Calculated properties

Task: estimate the r²SCAN+rVV10 result for HfOS [P213].
Answer: mean atomic volume 15.1 Å3/atom

Q: What does r2SCAN give for La2IrB10 [Pbam]?
A: The mean atomic volume is 10.9 Å3/atom.

Q: What does HSE06 give for Nb3Sr2RbO10 [No. 123]?
A: The mean atomic volume is 14.7 Å3/atom.
As measured, Nb3Sr2RbO10 (P4/mmm) has a volume of 14.48 Å³/atom (diffraction).

Q: What does r²SCAN+rVV10 give for Tl2TeS3 [No. 62]?
A: The mean atomic volume is 27.2 Å3/atom.
Experimentally, Tl2TeS3 (Pnma) has a volume of 27.41 Å³/atom (293 K, diffraction).

Task: estimate the r2SCAN result for SbB3O6 [No. 5].
Answer: mean atomic volume 11.0 Å3/atom

Task: estimate the r2SCAN result for Al3Pd2Ti [No. 123].
Answer: mean atomic volume 14.9 Å3/atom

Q: What does r2SCAN give for MgBeSe2 [I-42d]?
A: The mean atomic volume is 21.3 Å3/atom.

Task: estimate the r2SCAN result for RuLaSr2O6 [No. 148].
Answer: mean atomic volume 14.8 Å3/atom

Task: estimate the r2SCAN result for Sr3B2S6 [C2/c].
Answer: mean atomic volume 23.4 Å3/atom
Experiment gives it a volume of 23.05 Å³/atom (diffraction).

Q: What does r2SCAN give for Co3ScB2 [No. 191] (spin-unpolarized)?
A: The mean atomic volume is 10.0 Å3/atom.
Measurements on Co3ScB2 (P6/mmm) find a volume of 10.27 Å³/atom (diffraction).

Task: estimate the r²SCAN+U result for thortveitite-type manganese pyrovanadate.
Answer: mean atomic volume 12.7 Å3/atom
Experiment gives it a volume of 12.85 Å³/atom (diffraction).

Task: estimate the r2SCAN result for FePd6Bi [P4/mmm].
Answer: mean atomic volume 15.8 Å3/atom

Task: estimate the r2SCAN result for Zn4Si2O9H2 [No. 8].
Answer: mean atomic volume 13.2 Å3/atom

Task: estimate the r2SCAN result for Tm5In2Bi2 [Cmce].
Answer: mean atomic volume 28.0 Å3/atom

Task: estimate the r2SCAN result for cubic CoZrF6 [Fm-3m].
Answer: mean atomic volume 16.4 Å3/atom
In experiments on it, the volume is 15.93 Å³/atom (diffraction).

Q: What does r2SCAN give for Tl2Pd6B [No. 123]?
A: The mean atomic volume is 15.8 Å3/atom.

Q: What does r²SCANh give for monoclinic vanadium sesquioxide?
A: The mean atomic volume is 10.0 Å3/atom.
In experiments on it, the volume is 10.01 Å³/atom (diffraction).

Q: What does r2SCAN give for Zn3Co [No. 194]?
A: The mean atomic volume is 12.8 Å3/atom.

Q: What does r2SCAN give for MnZn3S4 [No. 115]?
A: The mean atomic volume is 20.0 Å3/atom.

Q: What does HSE06 give for VGa4O8 [No. 12]?
A: The mean atomic volume is 11.0 Å3/atom.

Q: What does r2SCAN give for BiBaNa [No. 189]?
A: The mean atomic volume is 37.1 Å3/atom.
Measurements on it find a volume of 36.16 Å³/atom (diffraction).

Q: What does r2SCAN give for FeLi6H8 [No. 225]?
A: The mean atomic volume is 7.9 Å3/atom.

Task: estimate the r2SCAN result for Mg3BN3 (magnesium boron nitride) [No. 123].
Answer: mean atomic volume 10.8 Å3/atom
In experiments on Mg3BN3 (P63/mmc), the volume is 12.46 Å³/atom (diffraction).

Task: estimate the HSE06 result for ullmannite-type IrSbSe.
Answer: mean atomic volume 19.8 Å3/atom

Task: estimate the r2SCAN result for GaHf4N2 [No. 194].
Answer: mean atomic volume 15.4 Å3/atom

Q: What does r2SCAN give for TiNiCu [I4mm]?
A: The mean atomic volume is 12.6 Å3/atom.

Task: estimate the r2SCAN result for rocksalt barium sulfide [No. 225].
Answer: mean atomic volume 33.2 Å3/atom
When it is measured, the volume is 32.58 Å³/atom (diffraction).

Q: What does r²SCAN+rVV10 give for Na2CsSb [No. 59]?
A: The mean atomic volume is 38.0 Å3/atom.

Task: estimate the r²SCAN+U result for Ti2AlO5 [No. 63].
Answer: mean atomic volume 10.9 Å3/atom

Q: What does r²SCAN+rVV10 give for CoHfAs [No. 62]?
A: The mean atomic volume is 14.5 Å3/atom.

Task: estimate the r²SCAN+U result for wolframite-type nickel molybdate.
Answer: mean atomic volume 10.6 Å3/atom

Task: estimate the r2SCAN result for CoCs2O3 [No. 64].
Answer: mean atomic volume 21.7 Å3/atom